With LDA, we obtain for the (100) surface of TiBrCl in P4/nmm (6.9 Å film) a maximum local spin moment of 2.131 μ_B. With PBEsol, we obtain for a (1 1 0) slab of HfTi2N2O in I4mm (film thickness 8.7 Å) a specific surface energy of 1.3 J/m2. In experiments on undoped Li3N (hexagonal alpha-Li3N, P6/mmm), the band gap is 2.18 eV (single crystal, optical measurement). With LDA, we obtain for substitutional selenium on the nitrogen site in α-Li3N (+1% biaxial strain in the (0001) plane, 1/8 doping) a computed largest eigenvalue gap in the neighborhood of the Fermi level of 0.910 eV and a computed energy separation between the highest filled and lowest empty states of 0.000 eV. With LDA, we obtain for substitutional mercury on the gold site in gold copper oxide AuCuO in Cmme (site fraction 1/8) (remark: doubtful) an a-axis length of 5.657 Å, a length of lattice vector b of 7.335 Å and an atomic volume change ΔΩ/Ω_0 of 1.512 %. In experiments on Nb (Im-3m), the mean surface energy is 2.1 J/m² (high temperature, printed temperature unit doubtful). With RPBE, we obtain for the (111) surface of Nb in Im-3m (17.9 Å film) (remark: doubtful: it includes the strain energy of another functional's geometry) a specific surface energy of 2.3 J/m2. With PBE, we obtain for a (1 1 0) slab of lithium germanide LiGe in I4_1/a (film thickness 10.5 Å) an average nearest-neighbor distance of 2.643 Å, a z_max − z_min of the slab's atomic positions of 9.519 Å and a separation of the closest pair of atoms of 2.484 Å. With HSE06, we obtain for substitutional indium on the molybdenum site (next to 6 S) in TaMo3S5Se3 in P3m1 (dopant: In, 11.1%) (remark: doubtful: differences from other cells or methods may come from unequal k-meshes, smearings or other settings) a total spin moment m_s of the cell of 2 μ_B. Calculations on the sodium zinc tin oxide Na2ZnSnO4 in C2/m with PBEsol yield a G_Hill of 59.56 GPa, a Young's modulus E in the Hill approximation of 151.1 GPa, a Poisson's ratio ν_H in the Hill approximation of 0.269, a longitudinal wave velocity of the polycrystalline aggregate of 5.939 km/s and a S-wave velocity of the polycrystalline material of 3.340 km/s. As measured, the (001) surface of KCl (Fm-3m) has a surface energy of 0.11 J/m² ((001) face, extrapolated to 0 K, cleavage or contact angle). Calculations on a (0 0 1) slab of rock salt KCl in Fm-3m (film thickness 15.6 Å) with PBE+D3(BJ) (remark: doubtful: it includes the strain energy of another functional's geometry) yield a specific surface energy of 0.2 J/m2. With RPBE, we obtain for a (0 0 1) slab of tin fluoride SnF2 in P4_12_12 (film thickness 19.3 Å) an EA of 2.4 eV. With PBE, we obtain for substitutional carbon on the nitrogen site in CsLaNF in R3m (site fraction 1/7) a total spin moment m_s of the cell of 1 μ_B and a maximum local spin moment of 0.566 μ_B. With r2SCAN, we obtain for a neutral gallium vacancy (site 1 of 3) in ordered Ga0.5Al0.5N in Cm (36-atom simulation cell) a total spin moment m_s of the cell of 3 μ_B and a maximum local spin moment of 0.506 μ_B. With PBEsol, we obtain for the (11-20) surface of CoNiSi4 in R-3m (5.7 Å film) an average nearest-neighbor distance of 2.289 Å, a z_max − z_min of the slab's atomic positions of 3.828 Å and a separation of the closest pair of atoms of 2.271 Å. With PBEsol, we obtain for a neutral zinc vacancy in zinc gallium aluminum oxide Zn2Ga3AlO8 in R-3m (28-atom host supercell, chemical potentials taken from the elemental phases) a formation energy of 6.5 eV. With vdW-DF, we obtain for the (010) surface of Sc3InAlN5 in Imm2 (6.7 Å film) (remark: doubtful: it includes the strain energy of another functional's geometry) a specific surface energy of 1.0 J/m2. With SevenNet-0 (machine-learned potential), we obtain for Sb3GaSe4Te2 in Cm (remark: doubtful: it includes the strain energy of another functional's geometry) an enthalpy of formation of -0.3 eV/atom. With PBEsol, we obtain for a (1 1 0) slab of intermetallic LuNiZnIn in F-43m (film thickness 6.9 Å) (remark: doubtful) a density of states within about 0.2 eV of the Fermi energy of 0.609 states/eV per atom. With PBE, we obtain for Zn3PbSn2As5P in I212121 a density of states within about 0.4 eV of the Fermi energy of 0.075 states/eV per atom and an energy of mixing ΔE_mix (reference states: Zn3PbSn2P6 and Zn3PbSn2As6, both in space group P-4m2) of 1.526 meV atom⁻¹. In the lab, Si3N4 (phase not stated) shows a mean surface energy of 1.8 J/m² (clean powder surface). With LDA, we obtain for the (0001) surface of β-Si3N4 in P63/m (7.3 Å film) (remark: doubtful: it includes the strain energy of another functional's geometry) a specific surface energy of 3.1 J/m2. With r2SCAN, we obtain for As substituting for S (site 1 of 5) in Nb2W2S5Se3 in P3m1 (1 in 15) a density of states within about 0.4 eV of the Fermi energy of 0.369 states/eV per atom. Calculations on a (0 0 1) slab of rock salt InN in Fm-3m (film thickness 7.1 Å) with PBE+SOC (remark: doubtful: it includes the strain energy of another functional's geometry) yield a specific surface energy of 0.8 J/m2. Calculations on the palladium platinum sulfide PdPt3S4 in Fmmm with r2SCAN yield a B_0 of 135 GPa. Calculations on CsRbY2Cd2N4 in P222 with optB88-vdW yield an average volume per atom of 25 Å³/atom. With PET-MAD-S 1.6 (machine-learned potential), we obtain for WMo3N2 in Imm2 an average volume per atom of 12 Å³/atom. Calculations on intermetallic Ni2Cu2AlIn3 in I4mm with PBE yield a density of states within about 0.4 eV of the Fermi energy of 0.276 states/eV per atom and an energy of mixing ΔE_mix (reference states: NiCuAl2 and NiCuIn2, both in space group P4/mmm) of 30.46 meV atom⁻¹. Calculations on a neutral carbon vacancy (site 2 of 3) in Ge2Si7C3 in Cm (36-atom host supercell, chemical potentials taken from the elemental phases) with r2SCAN yield a formation energy of 0.8 eV. With PBEsol+D3(BJ), we obtain for substitutional lead on the indium site in indium gallium aluminum oxide In2GaAlO6 in P-6m2 (site fraction 1/6) (remark: doubtful: the moment doesn't fit the electron count, so bands are partly filled on this k-mesh) a total spin moment m_s of the cell of 0.690 μ_B and a maximum local spin moment of 0.172 μ_B. As measured, TiFe2Sn (Fm-3m) has a volume of 13.96 Å³/atom (diffraction). With SevenNet-0 (machine-learned potential), we obtain for Heusler TiFe2Sn in Fm-3m an average volume per atom of 14 Å³/atom. Calculations on a sheet of HfSn2S6 in C2/m (1 layer) with PBE+D3(BJ) yield an EA of 5.6 eV. With r2SCAN, we obtain for substitutional zinc on the germanium site in Co3PdGeSi3 in R3 (site fraction 1/4) an energy of substitution of -0.8 eV. Calculations on substitutional iron on the aluminum site in intermetallic Li3Al2 in R-3m (+1% biaxial strain in the (0001) plane (cubic {111}), 1 in 14 substituted) with PBEsol yield an a-axis length of 4.486 Å, a unit-cell parameter c of 14.01 Å, an average nearest-neighbor distance at the 14-coordinate dopant site of 2.879 Å and an atomic volume change ΔΩ/Ω_0 of -0.572 %. With PBE, we obtain for substitutional tin on the aluminum site in intermetallic Cu3Al in P4/mmm (site fraction 1/8) an energy of substitution of 1.0 eV.